First-principles data

## Ca<sub>3</sub>PtNi<sub>8</sub> (R-3m, rhombohedral), Ba-on-Ca substitution (20-fold site), 1 out of 9
r2SCAN meta-GGA results
density of states within about 0.4 eV of the Fermi level: 0.831 states/eV per atom
spin polarisation near the Fermi level: -50.21 %
net spin moment of the cell: 9.057 μB
largest spin moment on one atom: 0.504 μB

## Hf<sub>2</sub>STe<sub>3</sub> (C2/m, monoclinic), neutral Hf-on-Te antisite defect (site 2 of 3), periodic cell with 36 atoms
rVV10 results
density of states within about 0.4 eV of the Fermi level: 0.380 states/eV per atom

## Y<sub>5</sub>AgCu<sub>2</sub> (I4/mcm, tetragonal), neutral C interstitial, periodic cell with 32 atoms
HSE06 hybrid DFT results
density of states within about 0.4 eV of the Fermi level: 0.853 states/eV per atom

## MnPd<sub>5</sub>Bi (P4/mmm, tetragonal)
OFR2 results
density of states within about 0.4 eV of the Fermi level: 0.476 states/eV per atom
spin polarisation near the Fermi level: 16.87 %
largest spin moment on one atom: 4.001 μB

## Si<sub>4</sub>GeSn<sub>3</sub> (P3m1, trigonal), In-on-Sn substitution (site 1 of 3), In doping level: 16.7%
rMS-RPBEl results
density of states within about 0.4 eV of the Fermi level: 0.149 states/eV per atom

## RuCo<sub>3</sub>Ge<sub>3</sub>Si (R3, rhombohedral), neutral Si-on-Ru antisite defect, periodic cell with 32 atoms
r2SCAN meta-GGA results
density of states within about 0.4 eV of the Fermi level: 0.394 states/eV per atom
spin polarisation near the Fermi level: -9.30 %
largest spin moment on one atom: 0.921 μB

## SnTiNb<sub>2</sub>S<sub>8</sub> (C2, monoclinic)
BEEF-vdW results
density of states within about 0.4 eV of the Fermi level: 0.438 states/eV per atom

## Co<sub>2</sub>AlSi<sub>2</sub> (P-3m1, trigonal), Li-on-Al substitution, Li doping level: 16.7%
DFT (PBEsol) results
density of states within about 0.4 eV of the Fermi level: 0.422 states/eV per atom

## fluorite-type AuIn<sub>2</sub>, vanadium-on-Au substitution, 1 out of 8
DFT (PBEsol) results
density of states within about 0.4 eV of the Fermi level: 0.434 states/eV per atom
spin polarisation near the Fermi level: 3.18 %
net spin moment of the cell: 2.292 μB
largest spin moment on one atom: 1.993 μB

## URhSn (P-62m, hexagonal)
DFT-LDA results
density of states within about 0.4 eV of the Fermi level: 2.081 states/eV per atom
spin polarisation near the Fermi level: 74.03 %
largest spin moment on one atom: 1.958 μB
measured: ordered moment = 2.1 μB (for U, by neutron scattering)

## molybdenum mononitride (P6<sub>3</sub>/mmc, hexagonal), Lu-on-Mo substitution (site 1 of 2), 1 out of 16
optB86b-vdW results
density of states within about 0.4 eV of the Fermi level: 0.414 states/eV per atom

## Ni3Si (Pm-3m), Al substituting for Ni, 1 in 24
DFT (PBEsol) results
density of states within about 0.4 eV of the Fermi level: 0.488 states/eV per atom

## Cs<sub>4</sub>O<sub>5</sub>At (I4, tetragonal)
HSE06 hybrid DFT results
density of states within about 0.4 eV of the Fermi level: 0.270 states/eV per atom

## AlB2-type scandium diboride, Pb-on-Sc substitution, 1 out of 8
BEEF-vdW results
density of states within about 0.4 eV of the Fermi level: 0.316 states/eV per atom

## CaIr2SiGe (I4mm), neutral Ir vacancy, 25-atom cell
vdW-DF-cx results
density of states within about 0.4 eV of the Fermi level: 0.340 states/eV per atom

## Mo4Fe3 (Cmmm), neutral Mo vacancy (14-fold site), 42-atom cell
HISS results
density of states within about 0.4 eV of the Fermi level: 0.502 states/eV per atom
spin polarisation near the Fermi level: -1.88 %
net spin moment of the cell: 1.575 μB
largest spin moment on one atom: 3.076 μB